Calculated properties

Crystal  Space group  Case  Method  Remark  Result  experimental value
orthorhombic indium monosulfide  -  -  DFT-PBEsol  without LO-TO splitting  highest Γ-point phonon frequency 319 cm^-1  highest zone-centre phonon = 317.6 cm⁻¹ (single crystal, 300 K, Raman scattering)
Cu₂Al₂S₂TeSe  Cm, #8  -  hybrid DFT (HSE06)  -  lowest optical-branch frequency at the BZ center (negative for an imaginary mode) 53.04 cm^-1  -
LaSr₂Si₆  P6/mmm, #191  -  PET-OMat-S (machine-learned potential)  without LO-TO splitting  highest Γ-point phonon frequency 387 cm^-1  -
Na2TlNbO4  I-42m  -  DFT (r2SCAN)  -  E_f -2.15 eV atom⁻¹  -
Zn₃Si  Pmmm, #47  on the lattice of Cu3Si  DFT-PBEsol  -  electron-phonon coupling constant λ 0.422; electron mean free path λ (300 K) 17.40 nm  -
tungsten  Pm3̄n, #223  -2.4% biaxial strain in the (110) plane  EAM (force field)  -  lowest optical-branch frequency at the BZ center (negative for an imaginary mode) 76.77 cm^-1  -
Pd2In3  P-3m1  -0.8% biaxial strain in the (0001) plane  HSE03  doubtful: the k-mesh, or the interpolation on it, may be too coarse  strain energy 1.373 meV/atom; mean in-plane stress (negative in compression) -1.285 GPa  -
Cu₁₀PtCo  C2/m, #12  -  DFT (LDA)  -  density of electronic states g(E) within roughly 0.4 eV on either side of the Fermi level 0.603 states/eV per atom; spin polarization near the Fermi level -42.42 %; largest local magnetic moment (spin contribution) 1.177 Bohr magnetons  -
silicon monosulfide  Cmc2₁, #36  +3% biaxial strain in the (010) plane, other dimensions held  DFT (LDA)  doubtful: the cell's symmetry or starting geometry may have kept it from a lower structure  lowest optical-branch frequency at the BZ center (negative for an imaginary mode) -39.26 cm^-1  -
Pd₄PtNiMg₆  I4/mmm, #139  -  DFT (r2SCAN)  -  E_f -0.65 eV atom⁻¹  -
In₂Au₂Se₃S  Pm, #6  -  rVV10  without LO-TO splitting  highest Γ-point phonon frequency 312 cm^-1  -
CuPdHf  P4/nmm, #129  -  DFT (r2SCAN)  -  density of electronic states g(E) within roughly 0.2 eV on either side of the Fermi level 0.289 states/eV per atom; direction-averaged Drude plasma frequency 4.276 eV; Drude plasma frequency for light polarized in the basal plane 4.553 eV; ωp ∥ c 3.660 eV; ρ0λ averaged over transport directions 16.70 10⁻¹⁶ Ω m²; resistivity–mean free path product in the basal plane 14.68 10⁻¹⁶ Ω m²  -
Pb₂FeMnLa  I4̄m2, #119  -  PBEsol+DMFT  not the ground state  largest long-lived d-shell local moment in the paramagnetic state 3.707 Bohr magnetons; largest equal-time local magnetic moment of any d shell 3.814 Bohr magnetons  -
Al₄GaN₅  Immm, #71  at 9 GPa  DFT-PBEsol  -  theoretical minimum direct energy gap 3.616 eV  -
yttrium oxyselenide  P3̄m1, #164  -3% uniaxial strain along [11-20]  PET-OMAD-S (machine-learned potential)  -  atomic volume 16.6 Å3/atom  -
NiRh₂MgC  P4/mmm, #123  -1.6% biaxial strain in the (110) plane  DFT-PBEsol  -  density of electronic states g(E) within roughly 0.2 eV on either side of the Fermi level 0.266 states/eV per atom; strain energy 7.280 meV/atom; mean in-plane stress (negative in compression) -6.109 GPa  -
Bi₂BaO₄  C2/m, #12  +1.2% biaxial strain in the (100) plane  rVV10  without LO-TO splitting  highest Γ-point phonon frequency 618 cm^-1  -
Mg3ZnTe4  R-3m  -  hybrid DFT (HSE06)  -  theoretical E_gap 0.26 eV  -
TaNaOCl₄  C2, #5  -  HSE06+D3(BJ)  without LO-TO splitting  highest Γ-point phonon frequency 557 cm^-1  -
CuPdLaY  F4̄3m, #216  -  hybrid DFT (HSE06)  -  K0 69 GPa  -
HgZn2Sn2Te5  Imm2  -  HISS  doubtful: it relaxed to a cell whose proportions differ from the given one's by over 8%  density of electronic states g(E) within roughly 0.2 eV on either side of the Fermi level 0.174 states/eV per atom  -
cobalt digermanide  Cmce, #64  +1.5% biaxial strain in the (100) plane  DFT (r2SCAN)  -  longest center-to-vertex distance in the Co coordination polyhedron 2.504 Å; relative change in the (100) interplanar spacing -1.060 %  -
PbKCsF₆  P3m1, #156  -1% biaxial strain in the (0001) plane  DFT-PBEsol  without LO-TO splitting  highest Γ-point phonon frequency 491 cm^-1  -
PtTa₂Zr₂  I4/mmm, #139  -  DFT-PBEsol  without LO-TO splitting  highest Γ-point phonon frequency 217 cm^-1  -